DFT results

Formula & Space group & Case & Functional & V/N [A^3/atom] & lab value \\
\hline
Ba$_{2}$AuP & Fm$\bar{3}$m, no. 225 & - & SOGGA11 & 31 & - \\
LaNiBN & P4/nmm, no. 129 & - & DFT-PBEsol & 13 & volume = 13.29 Å³/atom (diffraction) \\
fcc palladium & - & (110) in-plane biaxial strain of +0.8% & DFT-PBEsol & 15 & unstrained Pd (Fm-3m): volume = 14.75 Å³/atom (diffraction) \\
SnSi$_{7}$ & P3m1, no. 156 & - & GFN1-xTB (tight binding) & 23 & - \\
AgIn$_{3}$As$_{2}$S$_{2}$ & P$\bar{4}$m2, no. 115 & at 3 GPa & DFT-PBEsol & 25 & - \\
CdAlSbSe & R3m, no. 160 & - & MACE-MPA-0+D3(BJ) (machine-learned potential) & 29 & - \\
WInO$_{4}$ & C2/m, no. 12 & - & DFT-r2SCAN & 12 & - \\
K2RbOCl & #127 & - & DFT-PBEsol & 27 & - \\